Calculated properties

compound; symmetry; system; method; remark; result; observed
baddeleyite-type ScOF; -; -; DFT-HSE06; -; "a-axis lattice thermal conductivity at 300 K (BTE, HSE06) 5.76 W/mK; b-axis lattice thermal conductivity at 300 K (HSE06, phonon BTE) 7.26 W/mK; HSE06 lattice thermal conductivity κ_lat in the c direction at 300 K from the phonon Boltzmann equation 8.60 W/mK; Λ50 at 300 K (phonon BTE, HSE06) 8.7 nm; mean lattice contribution to the thermal conductivity at 300 K with all elements monoisotopic (Boltzmann equation, HSE06) 7.26 W/mK; four-phonon scattering fraction for heat-carrying phonons at 300 K (BTE, HSE06) 8.1 %"; -
Br1 H1 Sr1; P4/nmm; -; r2SCAN+rVV10; -; bulk elastic modulus 39 GPa; -
Bi2 Mg1 Te4; R3̄m; -; DFT-HSE06; -; theoretical minimum vertical gap between the valence and conduction bands 1.01 eV; -
Ca1 La4 Mo2 O12; C2/m; temperature: 300; r2SCAN+U; -; "phonon thermal conductivity in the c direction at 300 K from the BTE with r2SCAN+U force constants 4.43 W/mK; gain in phonon thermal conductivity at 300 K with a single isotope per element (r2SCAN with a Hubbard U) 0.36 %"; -
Cd3ZnO4; Pmn21; -; DFT-HSE06; -; theoretical VBM–CBM gap 1.31 eV; Cd3ZnO4 (alloy, Fm-3m): optical gap = 2.8 eV
NaSi2N3; Cmc21; -; DFT-HSE06; -; E_form -1.10 eV/atom; -
Ba2 Ca2 O1 Sb2; I4/mmm; -; DFT-HSE06; -; theoretical VBM–CBM gap 0.98 eV; -
Cu1 Li1 Te3 Zr1; C2/m; -; B3LYP; -; total magnetic moment per atom 0.00 Bohr magnetons per atom; -
Au2 Ge1 O3; P2₁2₁2₁; -; G₀W₀@r2SCAN, with spin-orbit coupling where it matters, at 300 K; -; conduction-band density of states mass from G₀W₀ 1.82 m_e; -
In2 S1 Te2; Cc; temperature: 600, bands: hse06, carriers: electrons, doping: 19; r2SCAN's bands fitted to HSE06's (with spin-orbit coupling); -; E_CBM − E_VBM of the bands used (HSE06+SOC) 1.79 eV; -
Mn3 Na2 O7; P1̄; -; Boltzmann equation in r2SCAN+U; -; "relative contribution of phonon coherences to the lattice thermal conductivity at 300 K (BTE, r2SCAN+U) 6.61 %; average phonon linewidth-to-frequency ratio at 300 K from the Boltzmann transport equation with r2SCAN+U 1.46 %"; -
Ta1 Tc3 V4; Im3̄m; spin-orbit: if heavy; the bands' velocities (r2SCAN, with PBEsol's spin-orbit correction); -; intraband plasma energy at the r2SCAN level 5.73 eV; -
Y2ZrN3; Immm; -; linear response in r2SCAN; -; dimensionless e-ph coupling constant 0.42; -
FeSi-type RuSi; P2₁3; -; PBEsol, with HSE06's band energies; -; "share of electron resistivity from LA and TA phonon scattering (nearest 5%) 30 %; electron momentum relaxation time 11 fs; electron mobility μe along the most favorable axis, from full electron–phonon matrix elements 9 cm² V⁻¹ s⁻¹; n-type Seebeck coefficient magnitude predicted by that model for 10¹⁸ carriers/cm³ 760 uV/K; DOS effective mass m*d of electrons with HSE06 band energies 15.25 m_e; product of the electron mobility and the 3/2 power of the relative DOS effective mass 540 cm² V⁻¹ s⁻¹"; -
Ta1 W7; P4/mmm; -; r2SCAN, intrinsic part, bands filled at 300 K; -; "r²SCAN intrinsic SHC for a spin current polarized along its flow direction 38 ħ/e S/cm; spin-Hall conductivity (SHC) at the r²SCAN level -849 ħ/e S/cm"; -
β-GaS; -; temperature: 600, bands: hse06, doping: 19; Boltzmann transport at a constant relaxation time (r2SCAN's bands fitted to HSE06's, with spin-orbit coupling); -; "thermoelectric power from the band structure alone for 10¹⁹ electrons/cm³ at 600 K -434 uV/K; m*_cond (10¹⁹ electrons/cm³, 600 K) 0.51 m_e; Nv*K* (n-type, 10¹⁹ cm⁻³, 600 K) 4.9; power factor S²σ at optimal electron doping at 600 K for a relaxation time of 10 fs 41.7 μW/(cm K²); maximum n-type power factor along the best axis at 600 K (τ = 10 fs) 45.0 μW/(cm K²); best-to-worst-axis S²σ ratio at 600 K, at the electron concentration that maximises the best-axis S²σ 1.3"; -
Hf3 P1; P4₂/n; -; DFT-r2SCAN; -; E_form -0.86 eV/atom; -
ordered Ga₀.₅Al₀.₅As₀.₅P₀.₅; I2₁2₁2₁; -; r2SCAN with the gap of HSE06, with independent particles; -; largest principal refractive index at 1550 nm 2.98; -
Gd2 H4 S1; R3̄m; temperature: 300; Boltzmann equation in PET-OMat, on a structure that the potential relaxed and DFT didn't; without scattering by spins; "MLIP-based phonon thermal conductivity in the b direction at 300 K from Boltzmann transport theory 15.84 W/mK; lattice contribution to the c-axis thermal conductivity at 300 K from Boltzmann transport theory with a machine learning potential (MLP) 12.41 W/mK"; -
Pt4 Y1; Imma; -; DFT-r2SCAN; -; mean atomic volume 17.1 Å³ per atom; -
Cd2Si2SbAs3; C2; -; DFT-r2SCAN; -; "lattice thermal conductivity κa at 300 K from r2SCAN BTE calculations 5.67 W/mK; κL along b at 300 K (r2SCAN, phonon BTE) 5.46 W/mK; lattice thermal conductivity κL in the c direction at 300 K from the phonon BTE with the r2SCAN functional 6.22 W/mK; phonon mean free path at which the normalized cumulative κL reaches 0.5 (BTE with r2SCAN, T = 300 K) 217.6 nm; isotropic average of the lattice thermal conductivity tensor at 300 K without isotopic disorder (phonon Boltzmann equation, r2SCAN meta-GGA) 5.78 W/mK; 4ph scattering rate Γ_4ph normalised by the total rate for heat-carrying modes at 300 K (BTE with r2SCAN force constants) 14.0 %"; -
Nb2C; P-3m1; -; r2SCAN+D4; -; "crystal density 7.79 g/cm³; ΔE vs. competing phases 12 meV per atom; electronic density of states at the Fermi level N(EF) 0.28 per eV per atom"; density = 7.85 g/cm³ (Mo2C type, x-ray)
PuIn; P4/mmm; -; r2SCAN, for the best-conducting or the mean polarisation; above a zero of ε1 at 0.33 eV that is too damped to count; lowest plasmon energy ħω_p (highest-conductivity or averaged polarization) 12.36 eV; -
Ca1 Ge1 N1; C2/m; (131̄)-oriented surface; DFT-r2SCAN; -; ionisation energy 2.91 eV; -